PBE gives AgAl (Pmmn) (-1.2% biaxial strain in the (010) plane) an a-axis length of 3.062 Å, a cell parameter along the b axis of 3.984 Å, a lattice constant c of 5.463 Å, a mass per unit volume of 6.720 g/cm^3, a ⟨dNN⟩ of 2.692 Å and a minimum first-shell coordination distance d_min of Ag of 2.692 Å. PBE+U predicts that cubic TbMn₄Co₃O₁₂ (Im3̄) has an a-axis length of 7.433 Å. PBEsol predicts that NdLiOS (P4/nmm) has a formation energy from the elements of -2.41 eV per atom. PET-OMAD-S+D3(BJ) (machine-learned potential) predicts that hexagonal aluminum nitride (P6₃/mmc) (starting prototype: NiAs) has a V/N of 8.3 Å^3/atom. When AlN (P63mc) is measured, the volume is 10.43 Å³/atom (diffraction). GFN1-xTB (tight binding) predicts that hexagonal WMoS₂Se₂ (P6̄m2) (under biaxial strain of -3.6% in the (0001) plane) (remark: doubtful: it relaxed to a cell whose proportions differ from the given one's by over 8%) has a ΔE vs. the undeformed cell of 30.33 meV per atom and an average in-plane stress (σxx + σyy)/2 (tensile > 0) of -7.938 GPa. PBEsol gives a sheet of HfSSe a direction-averaged hole mass mh (harmonic mean) of 0.192 m0. PBEsol gives tetragonal Sr₆CN₂S (P4/mmm) an a-axis length of 4.937 Å, a lattice constant c of 9.993 Å, a mass per unit volume of 4.075 g/cm^3 and a ⟨dNN⟩ of 2.669 Å. PBEsol gives tetragonal lanthanum disilicide (I4/mmm) a lowest q = 0 optical phonon frequency ν_opt (minus sign if imaginary) of 183.9 1/cm. non-SCC DFTB (tight binding) gives hexagonal silicon carbide (P6̄m2) a V/N of 11.6 Å^3/atom. In the lab, SiC (R3m) shows a volume of 10.35 Å³/atom (diffraction). PBEsol predicts that Ga2AlAs3 (I-4m2) has an a-axis length of 4.015 Å, a lattice constant c of 16.96 Å, a mass per unit volume of 4.750 g/cm^3 and a ⟨dNN⟩ of 2.455 Å. PBEsol gives tetragonal HfTaC₂ (P4̄m2) (under biaxial strain of +2% in the (100) plane) a lattice constant c of 5.013 Å, a mass per unit volume of 10.67 g/cm^3, a ⟨dNN⟩ of 2.107 Å, a minimum first-shell coordination distance d_min of Ta of 2.079 Å, a first-shell Ta bond distance (max.) of 2.098 Å and a lattice strain Δd/d0 of the (100) planes of -1.729 %. When unstrained Ta0.5Hf0.5C (alloy, rock salt, Fm-3m) is measured, the density is 13.6 g/cm³ (X-ray diffraction). r2SCAN predicts that 4H-ZnS (P63mc) has a lowest q = 0 optical phonon frequency ν_opt (minus sign if imaginary) of 57.07 1/cm. LDA predicts that tetragonal MnNi (P4/mmm) (lattice fixed to that of MnPd) has a density of states within about 0.4 eV of the Fermi energy of 0.892 states/eV per atom and a largest local magnetic moment (spin contribution) of 3.494 Bohr magnetons. PBEsol predicts that triclinic RuAs₄ (P1̄) has a V/N of 18.7 Å^3/atom. PBEsol predicts that orthorhombic NaAuCl₂ (Amm2) (pressure: 2 GPa) has a density of states within about 0.2 eV of the Fermi energy of 0.085 states/eV per atom. PBE predicts that chalcostibite CuSbS2 (Pnma) (+1.6% biaxial strain in the (001) plane) has a direction-averaged hole mass mh (harmonic mean) of 2.078 m0, a ΔE vs. the undeformed cell of 2.735 meV per atom and an average in-plane stress (σxx + σyy)/2 (tensile > 0) of 1.343 GPa. PBEsol gives Sb (Im-3m) a V/N of 25.9 Å^3/atom. Measurements on Sb (R-3m) find a volume of 30.20 Å³/atom (diffraction). r2SCAN gives monoclinic Sb₂SeTe₂ (Cm) a calculated E_gap of 0.23 eV. Experiment gives Sb2SeTe2 (alloy, R-3m) a band gap of 0.24 eV (300 K, infrared transmission). rVV10 predicts that trigonal AlB₂As₃ (P3m1) has an a-axis length of 3.409 Å, a lattice constant c of 21.29 Å, a mass per unit volume of 4.237 g/cm^3, a ⟨dNN⟩ of 2.214 Å, a minimum first-shell coordination distance d_min of Al of 2.530 Å and a first-shell Al bond distance (max.) of 2.692 Å. PBE predicts that monoclinic SnGeSi₂O₈ (P2/m) has a V/N of 9.6 Å^3/atom. PBEsol gives tetragonal BaAl₂HfO₆ (I4̄2m) a V/N of 10.6 Å^3/atom. r2SCAN predicts that rhombohedral Sc₂InGa₂N₅ (R3m) has a V/N of 10.9 Å^3/atom. PET-MAD-S 1.6 (machine-learned potential) gives ZB gallium arsenide a hardness (Vickers, empirical estimate) of 6.155 GPa, a longitudinal sound speed in the polycrystalline material of 4.718 km s⁻¹, a vt (polycrystal) of 2.784 km s⁻¹ and a ΘD (elastic) of 323.7 K. In experiments on GaAs (F-43m), the Knoop hardness is 750 kgf/mm² (cubic, 298 K), the longitudinal speed of sound is 5.2 km/s (cubic), the transverse speed of sound is 3.35 km/s (single crystal, 300 K, piezoelectrically active shear mode) and the Debye temperature is 350 K. PBEsol gives monoclinic CaBaHfZrO₆ (Pm) (+1% strain applied along the [100] axis) a V/N of 14.0 Å^3/atom.